crystal & symmetry & system & experimental value & method & remark & result \\
\hline
W2CoB2 & Immm & pressurized to 2 GPa & - & PBEsol & - & longest distance from W to its first shell of neighbours 2.841 Å; change in volume -0.544 % \\
yttrium tantalate & P-4m2 & - & YTaO4 (P2/c): optical gap = 5.1 eV (at an unstated temperature, from absorption and luminescence, on a powder) & GW (G0W0@PBEsol) & - & theoretical band gap 3.87 eV \\
CoCu & R-3m & - & - & MACE-MPA-0 (machine-learned potential) & - & bulk modulus 175 GPa \\
LiNbO3-type lithium tantalate & - & ε_biax = -1.2% in the (0001) plane & - & PBEsol & - & energy relative to the unstrained cell 2.239 meV/atom; mean in-plane stress, positive in tension -2.894 GPa \\
ZnFeSe2 & P-4m2 & +2% [001] uniaxial strain & - & rev-vdW-DF2 & - & volume 21.4 Å³ per atom \\
Cd4Sn3Pb & I-42m & - & - & RPBE & - & density of states within about 0.2 eV of the Fermi level 0.602 states/eV per atom \\
RuPdGe & P4/nmm & ε_biax = -1.5% in the (001) plane & - & PBE & - & magnetic moment 0.10 μB per atom \\
Gd2MnCoPb2 & P-4m2 & - & - & r2SCAN & - & magnetic moment 3.34 μB per atom \\
CeRhIn5 & P4/mmm & ε_biax = -3.6% in the (001) plane & - & PBE & doubtful & density of states within about 0.2 eV of the Fermi level 0.968 states/eV per atom \\
ordered Cd0.75Zn0.25S & Pm & ε_biax = -1% in the (001) plane & - & PBE & - & hole mass (harmonic mean over directions) 0.338 m_e \\
MgCr4S8 & R3m & +1.5% [11-20] uniaxial strain & - & PBE & - & spin polarisation near the Fermi level 89.14 %; largest spin moment on one atom 2.791 μB; energy relative to the unstrained cell 1.050 meV/atom; uniaxial stress, positive in tension 1.028 GPa \\
Cs2K3AgO2Te & P-4m2 & - & - & PBEsol & - & formation energy -0.99 eV per atom \\
Mg2Pb & P-3m1 & - & - & PBEsol & doubtful & mean Fermi velocity 10.01 10⁵ m/s \\
LuYIn2O6 & Imm2 & - & - & LDA & - & hole mass (harmonic mean over directions) 1.311 m_e \\
orthorhombic perovskite barium metaplumbate & - & -0.5% [100] uniaxial strain & - & HSE06@PBE & - & theoretical smallest direct gap 0.504 eV \\
Fe6Co & C2/m & - & - & PET-OMat-S (machine-learned potential) & without LO-TO splitting & highest zone-center phonon 300 cm⁻¹ \\